According to DFT (PBEsol), RhCo2Ni8 [C2/m] (ε_biax = -1.6% in the (010) plane) has a density of states within about 0.4 eV of the Fermi level of 1.338 states/eV per atom, a spin polarisation near the Fermi level of -52.19 %, a largest spin moment on one atom of 1.716 μB, an energy relative to the unstrained cell of 5.569 meV/atom and a mean in-plane stress, positive in tension of -5.178 GPa.

At the r2SCAN+D3(BJ) level, MoTe2 [P2_1/m] ([001]–[010] shear strain: +1.12%) shows a mean distance to the nearest neighbour of 2.732 Å, a shortest distance from Te to its first shell of neighbours of 2.694 Å and a longest distance from Te to its first shell of neighbours of 2.822 Å.

At the PET-OMat-S (machine-learned potential) level, Pb8S3Se4Te [P4/mmm] shows a lowest optical phonon at the zone centre (negative if imaginary) of -54.94 cm⁻¹.

According to DFT (PBEsol), Mn2O3 [R-3] (ε_biax = -3% in the (0001) plane) has a volume of 9.1 Å³/atom. In experiments on unstrained Mn2O3 (R-3), the volume is 9.87 Å³/atom (diffraction).